Computed values

GAM gives a (100) slab of BaCoSi (P4/nmm, #129) (7.8 Å slab) a net magnetic moment of 0.11 μB per atom.

r²SCAN predicts that a neutral Ga vacancy (site 3 of 3) in In4Ga3As7 (P1) (28-atom cell, from the pure elements) has a formation energy of 3.69 eV.

PET-OMat-S+D3(BJ) (machine-learned potential) predicts that In₄GaP₄Sb (Imm2, #44) has a shear modulus (Hill average) of 28.26 GPa, a Young's modulus (Hill average) of 73.31 GPa, a Poisson's ratio (Hill average) of 0.297, a Vickers hardness (empirical estimate) of 4.268 GPa, a longitudinal speed of sound in a polycrystal of 4.456 km/s and a transverse speed of sound in a polycrystal of 2.395 km/s.

Experiment gives ZrSe2 (P-3m1) an ionisation energy of 6.12 eV (single crystal, (001) face, photoemission). vdW-DF-cx gives a 2D form of zirconium diselenide (R3̄m, #166) (2-layer stack) an ionization potential of 5.66 eV.

r²SCAN gives a (010) slab of Ru₅Pt₂ (Immm, #71) (9.5 Å slab) a density of states within about 0.2 eV of the Fermi level of 1.235 states/eV per atom.

HSE gives the (11-20) surface of BaTlAs (P3m1) (11.5 Å film) an electron affinity of 2.67 eV.

r²SCAN+D3(BJ)-ATM gives a (112̄0) slab of Na₂Li₂SrP₂ (R3̄m, #166) (6.6 Å slab) an ionization potential of 3.58 eV.

HSE gives the (001) surface of HfPd8Al2 (Immm) (12.2 Å film) a computed band gap of 0.00 eV.

BEEF-vdW gives a (100) slab of Ga₃N₂P (Imm2, #44) (6.8 Å slab) an electron affinity of 4.17 eV.

r²SCAN+D3(BJ) gives a Ge dopant on a Ga site (GeGa) (site 3 of 4) in Ga₄TeSe₃ (Pmn2₁, #31) (1/16 substitution) (remark: doubtful: the moment doesn't fit the electron count, so bands are partly filled on this k-mesh) a net spin moment of the cell of 0.556 μB and a largest spin moment on one atom of 0.106 μB.

HSE gives a Sc dopant on an Y site (ScY) in LaY₂Ir₇Cu₂ (C2/m, #12) (1/6 substitution) a density of states within about 0.4 eV of the Fermi level of 0.512 states/eV per atom.

MACE-MPA-0 (machine-learned potential) predicts that a neutral Co-on-Ru antisite (CoRu) (next to 6 Co, 2 Ru, 2 Ti and 2 W) in TiWRu₃Co₃ (P4̄m2, #115) (32-atom supercell, referenced to the pure elements) has a formation energy of 0.04 eV.

r²SCAN predicts that a neutral Ti-on-Ni antisite in TiNi2Al (P63/mmc) (32-atom cell) has a mean outward shift of the defect site's first shell of neighbours of 0.092 Å and a largest shift of a host atom of 0.324 Å.

DFT-LDA gives a (112̄0) slab of MgZn₂SSe₂ (P3m1, #156) (4.0 Å slab) an electron affinity of 3.71 eV.

GGA-PBEsol gives the (11-20) surface of RbScGeBr6 (P312) (3.5 Å film) a surface energy of 0.15 J/m².

rVV10 gives a vanadium dopant on a Ge site in orthorhombic copper germanate (1/8 substitution) (remark: not the ground state) a substitution energy of -2.82 eV.